First-principles data

1. Cd6SeTe5 (R3, rhombohedral): vdW-DF3-opt2 volume 33.8 A^3/atom
2. ordered BaSe0.25Te0.75 (Pmmm, orthorhombic): r²SCAN+D4 volume 41.8 A^3/atom
3. TaCsO3 (Pm-3m, cubic): LDA volume 13.4 A^3/atom
4. VGe2 (I4/mmm, tetragonal): HSE volume 14.3 A^3/atom
5. LiRbSO4 (F-43m, cubic): PBEsol+D3(BJ) volume 16.0 A^3/atom; vs measured: LiRbSO4 (P21/c): volume = 15.06 Å³/atom (diffraction)
6. LaYMo2N6 (Pm), +2.4% uniaxial strain along [001]: MACE-MPA-0+D3(BJ) (machine-learned potential) volume 15.7 A^3/atom
7. MgPt2Si2 (C2/m): HSE volume 16.4 A^3/atom
8. W5TiTa4 (P4/mmm, tetragonal): r²SCAN+SOC volume 16.6 A^3/atom
9. ordered Sr3Si0.5Ge0.5O (Imm2, orthorhombic), at 0.5 GPa: PET-OMAD-S (machine-learned potential) volume 24.7 A^3/atom
10. ordered K1.5Rb0.5S (P-4m2, tetragonal), at 0.5 GPa: HSE volume 34.5 A^3/atom
11. Zn2Cu3Ta (P4/mmm, tetragonal): HSE volume 13.7 A^3/atom
12. NiHf3 (P4/mmm, tetragonal): GGA-PBEsol volume 18.3 A^3/atom
13. ordered HgSe0.75Te0.25 (P3m1, trigonal): PET-MAD-S 1.6 (machine-learned potential) volume 31.2 A^3/atom
14. HfTiSe2Te2 (Pm), +1% biaxial strain in the (100) plane: HSE06+D3(BJ) volume 24.6 A^3/atom
15. BeSnP2 (I-42d): GGA-PBEsol volume 19.5 A^3/atom
16. GaAl2Zr6N3 (C2/m, monoclinic): r²SCAN volume 16.3 A^3/atom
17. ordered Mg0.5Cd0.5O (Pmmn, orthorhombic): r²SCAN volume 11.3 A^3/atom
18. Cu2AuAgCa2Si4 (C222, orthorhombic): mBEEF volume 17.5 A^3/atom
19. MoV5 (P-3m1, trigonal): GGA-PBEsol volume 13.3 A^3/atom
20. ordered In0.5Ga0.5Sb0.5As0.5 (P4/nmm, tetragonal): r²SCAN+SOC volume 23.9 A^3/atom
21. Cu5Ge (Cmmm): r²SCAN+D3(BJ)-ATM volume 11.9 A^3/atom
22. EuGe2-type BaSi2: LDA volume 23.9 A^3/atom; vs measured: volume = 25.20 Å³/atom (diffraction)
23. Co2Ca2CSi (C2/m, monoclinic): r²SCAN+rVV10 volume 16.7 A^3/atom
24. Al6CuAg (P4/mmm, tetragonal): OFR2 volume 15.4 A^3/atom